{"formula": "rhombohedral Th₃N₄ (thorium nitride)", "sg": "R3̄m", "xc": "MS2", "cell length a [Å]": 3.856, "c lattice constant [Å]": 27.057, "experiment": "a = 3.871, c = 27.385 Å (Al4C3 type, 298 K, X-ray powder diffraction)"}
{"formula": "NaI", "sg": "Fm-3m", "xc": "SCAN", "cell length a [Å]": 6.434, "experiment": "a = 6.46 Å (300 K)"}
{"formula": "monoclinic PbSiO₃", "sg": "P2/c", "xc": "DFT-HSE06", "cell length a [Å]": 11.354, "b [Å]": 7.113, "c lattice constant [Å]": 13.101, "lattice angle β [°]": 119.86, "experiment": "a = 11.195, b = 7.037 Å (single crystal, single-crystal X-ray diffraction, on the paper's own axes)"}
{"formula": "tetragonal Ce₈Sb₂S₁₅", "sg": "I4₁cd", "xc": "DFT-PBEsol", "cell length a [Å]": 15.367, "c lattice constant [Å]": 19.372, "experiment": "a = 15.66, c = 19.68 Å (tetragonal)"}
{"formula": "LaPd2As2", "sg": "I4/mmm", "xc": "DFT-PBE", "cell length a [Å]": 4.351, "c lattice constant [Å]": 10.518}
{"formula": "tetragonal Sm₂Ti₂O₅S₂", "sg": "I4/mmm", "xc": "revTPSS", "cell length a [Å]": 3.833, "c lattice constant [Å]": 22.988, "experiment": "a = 3.819, c = 22.964 Å (diffraction)"}
{"formula": "kagome metal CsTi₃Bi₅", "xc": "revPBE+D3", "cell length a [Å]": 5.729, "c lattice constant [Å]": 9.034}
{"formula": "Ni3Ti-type ZrPd₃", "xc": "PBE0", "cell length a [Å]": 5.635, "c lattice constant [Å]": 9.264, "experiment": "a = 5.612, c = 9.235 Å (DO24)"}
{"formula": "rhombohedral AgBiP₂Se₆", "sg": "R3̄", "xc": "RPBE", "remark": "it relaxed far from the starting structure", "cell length a [Å]": 6.881, "c lattice constant [Å]": 52.721, "experiment": "a = 6.644, c = 39.636 Å (powder X-ray diffraction)"}
{"formula": "tetragonal Hf-Ag compound HfAg", "sg": "P4/nmm", "xc": "HSEsol", "cell length a [Å]": 3.404, "c lattice constant [Å]": 6.555}
{"formula": "Ga4SnSe7", "sg": "Pc", "xc": "DFT-PBE", "cell length a [Å]": 7.733, "b [Å]": 6.841, "c lattice constant [Å]": 13.343, "lattice angle β [°]": 106.29, "experiment": "a = 7.577, b = 6.666, c = 13.023 Å (293 K, X-ray diffraction, on the paper's own axes)"}
{"formula": "K3Ta2AsSe11", "sg": "Cc", "xc": "vdW-DF3-opt2", "cell length a [Å]": 14.833, "b [Å]": 12.841, "c lattice constant [Å]": 9.857, "lattice angle β [°]": 100.07}
{"formula": "hcp Tc", "xc": "HSE06+D3", "cell length a [Å]": 2.692, "c lattice constant [Å]": 4.305, "experiment": "a = 2.738, c = 4.393 Å (hcp (Mg type), 298 K)"}
{"formula": "tetragonal La₄InSbS₉", "sg": "P4₁2₁2", "xc": "r2SCAN+rVV10", "cell length a [Å]": 10.283, "c lattice constant [Å]": 28.308, "experiment": "a = 10.273, c = 28.312 Å (293 K, diffraction)"}
{"formula": "cubic AgSbO₃", "sg": "Fd3̄m", "xc": "RPBE", "cell length a [Å]": 10.541, "experiment": "a = 10.244 Å (298 K, diffraction)"}
{"formula": "ferberite (FeWO4)", "sg": "P2/c", "xc": "r2SCANh", "cell length a [Å]": 4.715, "b [Å]": 5.699, "c lattice constant [Å]": 4.950, "lattice angle β [°]": 89.62, "experiment": "a = 4.725, b = 5.696, c = 4.95 Å (neutron powder diffraction, on the paper's own axes)"}
{"formula": "orthorhombic LaInO3", "sg": "Pnma", "xc": "MS2", "cell length a [Å]": 5.939, "b [Å]": 8.245, "c lattice constant [Å]": 5.714, "experiment": "a = 5.941, b = 8.219, c = 5.725 Å (orthorhombic perovskite, single crystal, Pnma setting, on the paper's own axes)"}
{"formula": "tetragonal CuAlTe₂ (copper aluminum telluride)", "sg": "I4̄2d", "xc": "vdW-DF-cx", "cell length a [Å]": 6.029, "c lattice constant [Å]": 11.978, "experiment": "a = 5.976, c = 11.8 Å (chalcopyrite, 298 K)"}
{"formula": "CdTe (cadmium telluride)", "xc": "PBE+D3", "cell length a [Å]": 6.517, "experiment": "a = 6.482 Å (zincblende, 298 K)"}
{"formula": "YAP (YAlO₃)", "xc": "BEEF-vdW", "cell length a [Å]": 5.385, "b [Å]": 7.457, "c lattice constant [Å]": 5.231, "experiment": "a = 3.68 Å (perovskite, cubic or pseudocubic cell, on the paper's own axes)"}
{"formula": "Sn4As3", "sg": "R-3m", "xc": "B3LYP", "cell length a [Å]": 4.186, "c lattice constant [Å]": 38.751, "experiment": "a = 4.087, c = 36.045 Å (X-ray diffraction)"}
{"formula": "trigonal Pd-In compound Pd₂In₃", "sg": "P3̄m1", "xc": "vdW-DF2", "cell length a [Å]": 4.821, "c lattice constant [Å]": 5.863, "experiment": "a = 4.537, c = 5.508 Å"}
{"formula": "La3LuSe6", "sg": "Pnnm", "xc": "HSEsol", "cell length a [Å]": 14.572, "b [Å]": 17.527, "c lattice constant [Å]": 4.141, "experiment": "a = 14.62, b = 17.574, c = 4.154 Å (single crystal, 193 K, single-crystal X-ray diffraction, on the paper's own axes)"}
{"formula": "filled skutterudite LaRu₄Sb₁₂", "xc": "HSEsol", "cell length a [Å]": 9.202, "experiment": "a = 9.27 Å (X-ray diffraction)"}